Computed values

With PET-MAD-S 1.6 (machine-learned potential), we obtain for B₂AsSb (R3m) ((0001) plane strained biaxially by +2.4%) an elastic strain energy of 15.80 meV atom⁻¹ and an average in-plane normal stress (+ tensile, − compressive) of 6.425 GPa.

Calculations on ZrPtGa (P63/mmc) with BEEF-vdW yield an E_f of -0.88 eV atom⁻¹.

Calculations on Ga₅AlN₆ (Cmmm) ((001) plane strained biaxially by -2%) with r2SCAN (remark: without LO-TO splitting) yield a maximum zone-center phonon frequency (no LO-TO splitting) of 696 cm^-1.

With r2SCAN+D3(BJ)+SOC, we obtain for MoZnSb (I4mm) an electronic density of states near the Fermi level (within about 0.2 eV) of 0.751 states/eV per atom and a Fermi-surface average of v_F of 2.730 10⁵ m/s.

Calculations on ordered In₀.₅Ga₀.₅P₀.₅Sb₀.₅ (Pmm2) ((100) plane strained biaxially by +2%) with MS0 yield an atomic volume of 28.1 Å³/atom.

With optB88-vdW, we obtain for TaWSSe₃ (P3m1) a calculated energy band gap of 0.00 eV.

With r2SCAN, we obtain for Cu2GaAlSeS3 (P1) a ρ of 4.306 g/cm3, a mean NN distance of 2.294 angstrom, a lattice parameter a of 5.374 angstrom, a unit-cell parameter b of 5.385 angstrom, a c lattice constant of 6.524 angstrom and a mean Ga-site bond distance (CN = 4) of 2.326 angstrom.

With r2SCAN-L, we obtain for SrTiN₂ (I4̄2d) an atomic volume of 15.6 Å³/atom.

With PBEsol, we obtain for InMgBi (F4̄3m) (at 3 GPa) (remark: without LO-TO splitting) a maximum zone-center phonon frequency (no LO-TO splitting) of 160 cm^-1.

With MACE-MPA-0 (machine-learned potential), we obtain for ordered Mg₀.₂₅Cd₀.₇₅Te (P3m1) (remark: without LO-TO splitting) a maximum zone-center phonon frequency (no LO-TO splitting) of 237 cm^-1.

With HSE06, we obtain for Cs₃AgMoWO₈ (P3m1) a ρ of 5.105 g/cm3, a mean NN distance of 2.096 angstrom, a lattice parameter a of 6.426 angstrom, a c lattice constant of 8.317 angstrom and a mean Ag-site bond distance (CN = 6) of 2.610 angstrom.

With HSE06, we obtain for YRu2GeAs (I4mm) a lowest zone-centre optic mode frequency (negative when imaginary) of 126.4 cm^-1.

With PET-OMAD-S (machine-learned potential), we obtain for In4PSb3 (Amm2) (remark: without LO-TO splitting) a maximum zone-center phonon frequency (no LO-TO splitting) of 278 cm^-1.

With r2SCAN, we obtain for AlB₃N₃P (Cm) a calculated energy band gap of 0.83 eV.

With PBEsol, we obtain for ordered In₀.₄Al₀.₆As₀.₆P₀.₄ (R3m) ((0001)-plane biaxial strain: +1%, cell clamped out of plane) (remark: doubtful) a static dielectric constant of 12.9.

With r2SCAN, we obtain for Cs₂WO₂S₂ (C2/c) ((001) plane strained biaxially by -1.5%) a lowest zone-centre optic mode frequency (negative when imaginary) of 23.63 cm^-1, an average electronic part of the relative permittivity of 3.146 and a polarization-averaged long-wavelength refractive index of 1.774.

Calculations on AuPdAgIn (Pmmm) with r2SCAN yield an electronic density of states near the Fermi level (within about 0.2 eV) of 0.372 states/eV per atom and a Fermi-surface average of v_F of 8.133 10⁵ m/s.

Calculations on titanium (P6/mmm) (+0.75% strain applied along the [0001] axis) with r2SCAN yield an atomic volume of 17.1 Å³/atom. In the lab, unstrained Ti (P63/mmc) shows a volume of 17.66 Å³/atom (diffraction).

With MACE-MPA-0 (machine-learned potential), we obtain for ordered In₀.₆Ga₀.₂Al₀.₂As (Cm) an E_f of -0.30 eV atom⁻¹.

With WC, we obtain for CaLuRh₂ (Cmmm) a calculated energy band gap of 0.00 eV.

Calculations on TiIr (Cmmm) ((001)-plane biaxial strain: +1.5%, cell clamped out of plane) with HSE06 yield an electronic density of states near the Fermi level (within about 0.2 eV) of 0.301 states/eV per atom, a Fermi-surface average of v_F of 4.002 10⁵ m/s, an elastic strain energy of 12.31 meV atom⁻¹ and an average in-plane normal stress (+ tensile, − compressive) of 8.666 GPa.

With PBEsol, we obtain for Ba2SrCaO4 (P2/m) an atomic volume of 17.8 Å³/atom.

Calculations on CsKCdO2 (C2/m) with MACE-MPA-0 (machine-learned potential) yield an E_f of -1.16 eV atom⁻¹.

With r2SCAN, we obtain for TiNb₄ (R3̄m) a ρ of 7.815 g/cm3, a mean NN distance of 2.758 angstrom, a lattice parameter a of 4.705 angstrom, a c lattice constant of 13.95 angstrom and a mean Nb-site bond distance (CN = 8) of 2.847 angstrom.